Simulation summary

Task: estimate the LDA result for ScB2N3 (Amm2).
Answer: calculated E_gap 0.29 eV

Q: What does PBEsol give for PtLiSi (F-43m) (+1% biaxial strain in the (001) plane) (remark: without LO-TO splitting)?
A: The ω_max(Γ) is 440 cm-1.

Task: estimate the PET-OMAD-S (machine-learned potential) result for AgCu2Sn (Pmn21) (-1% biaxial strain in the (001) plane).
Answer: elastic strain energy 1.285 meV per atom and average in-plane stress (σxx + σyy)/2 (tensile > 0) -1.306 GPa

Task: estimate the MACE-MPA-0 (machine-learned potential) result for CuAu-type NiPt.
Answer: lowest optical phonon frequency at Γ (imaginary shown as negative) 162.3 cm-1

Q: What does LDA give for cubic SrHfO3 (Pm-3m) (remark: doubtful)?
A: The reciprocal of the direction-averaged inverse hole effective mass is 1.176 m_e.

Q: What does vdW-DF-C09 give for As2Pd (I4/mmm) (remark: without LO-TO splitting)?
A: The ω_max(Γ) is 160 cm-1.

Task: estimate the PBEsol result for Pb3SnRu2O9 (P4/mmm) (+3% biaxial strain in the (001) plane).
Answer: density of states within about 0.4 eV of the Fermi energy 0.393 states/eV per atom, spin polarisation near the Fermi level -2.39 %, highest spin magnetic moment among all atomic sites 0.939 μB, elastic strain energy 23.04 meV per atom and average in-plane stress (σxx + σyy)/2 (tensile > 0) 9.250 GPa

Task: estimate the PBE+D3 result for Mg2HgZnS4 (P4mm) (remark: doubtful: it includes the strain energy of another functional's geometry).
Answer: formation energy per atom -0.91 eV/atom

Task: estimate the PBEsol result for ScInN2 (C2/m) (-2% biaxial strain in the (001) plane).
Answer: average in-plane stress (σxx + σyy)/2 (tensile > 0) -8.713 GPa

Task: estimate the LDA result for BiCuSeO (P4/nmm) (-3% biaxial strain in the (110) plane, other dimensions held).
Answer: calculated E_gap 0.36 eV
In the lab, unstrained BiCuSeO (tetragonal ZrCuSiAs type, P4/nmm) shows a band gap of 0.8 eV (powder, 300 K, UV-Vis diffuse reflectance).

Task: estimate the r2SCAN result for cubic perovskite BaZrO3 (-3% biaxial strain in the (001) plane) (remark: doubtful).
Answer: reciprocal of the direction-averaged inverse hole effective mass 1.242 m_e

Q: What does r2SCAN+D4 give for In3Ga2P3As2 (R3m) (at 4 GPa)?
A: The volume is 23.1 A^3/atom.